TlCu2BSe4 (space group I-4, #82)
functional: SG4
formation energy per atom: -0.11 eV per atom

CaNa2GeCl6 (space group R3, #146), pressurized to 1 GPa
functional: HSEsol
theoretical energy gap: 4.99 eV

platinum(II) sulfide (space group P42/mmc, #131), under biaxial strain of -0.8% in the (110) plane
functional: PBEsol
average volume per atom: 18.3 Å³/atom
lab value: unstrained PtS (P42/mmc): volume = 18.36 Å³/atom (diffraction)

zirconium monogermanide (space group Cmcm, #63)
functional: OFR2
formation energy per atom: -0.84 eV per atom

SnPd5 (space group C2/m, #12), under biaxial strain of -1.5% in the (010) plane
functional: r2SCAN
average volume per atom: 15.5 Å³/atom

CdZn2HgSeTe3 (space group Cm)
functional: r2SCAN
formation energy per atom: -0.50 eV per atom

FeInLa2O6 (space group R-3, #148)
functional: HSE06
remark: not the ground state
net spin moment: 0.50 μB/atom

Bi3O4Cl (space group P4/mmm, #123), constrained to the Bi3O4Br lattice
functional: LDA
remark: without LO-TO splitting
ω_max(Γ): 498 cm^-1

CdLi2SiSe4 (space group I-4, #82)
functional: PBEsol
formation energy per atom: -0.80 eV per atom

CuZnScSe3 (space group Cm)
functional: PBEsol
formation energy per atom: -0.83 eV per atom

CoNi3 (space group I4/mmm)
functional: AM05
average volume per atom: 10.3 Å³/atom

InGaTe5 (space group Cmc21)
functional: r2SCAN+D3(BJ)
effective mass of electrons: 0.30 m₀